Compound; Space group; Case; Functional; Remark; Result; measured
Ru5Al6; C2/m; -; r²SCAN+D3(BJ)-ATM; -; DOS within ~0.4 eV of E_F 0.668 states/eV per atom; -
AuZr₈ (100); No. 139; 4.8 Å thick film; LDA; -; WF 2.9 eV; -
isoferroplatinum (FePt₃); -; -; PBEsol; not the ground state; lattice constant a 3.856 Å; a = 3.871 Å (L1_2)
α-PbO2-type stannic oxide; No. 60; -; HSE06; -; "calculated largest energy gap near the Fermi level 3.217 eV; calculated HOMO-LUMO energy gap ΔE_HL 3.217 eV"; SnO2 (Pbcn): band gap 3.74 eV (film, optical transmission)
AsGaIn₄P₄ (100); No. 119; 8.2 Å thick film; HSE06; doubtful: it includes the strain energy of another functional's geometry; surface energy σ 0.6 J/m²; -
Hf₃Se; No. 63; Sn dopant on a Hf site (15-fold site), 1 of 18 replaced; PBEsol; doubtful; substitution energy 0.8 eV; -
La₂P₂PdPt; No. 187; S dopant on a P site (next to 3 Pd), 1 of 8 replaced; optB86b-vdW; -; DOS within ~0.4 eV of E_F 0.492 states/eV per atom; -
Br₂CsTl; No. 166; neutral Cs antisite on the Tl site, relative to the pure elements, supercell of 28 atoms; WC; doubtful: it includes the strain energy of another functional's geometry; defect formation energy -2.4 eV; -
Se₁₀Sn₂Ti₂Zr; No. 12; two-dimensional crystal, layer count 2; HSE06+D3(BJ); -; calculated lowest direct bandgap 0.955 eV; -
Nb₃Rh₁₂Ta; No. 229; -; PBEsol; -; average volume per atom 14 Å³ per atom; -
CoCu2Al4; R-3m; (11-20) surface, 6.9 Å film; r²SCAN+rVV10; -; magnetic moment 0.2 μ_B/atom; -
MnSi₃Sn₃V₂; No. 5; -; PBEsol+DMFT; -; "highest long-lived on-site d-electron moment in the paramagnetic (PM) phase 1.133 μB; largest instantaneous d-shell moment m_inst 2.275 μB; quasi-particle mass in units of the bare band mass 1.807"; -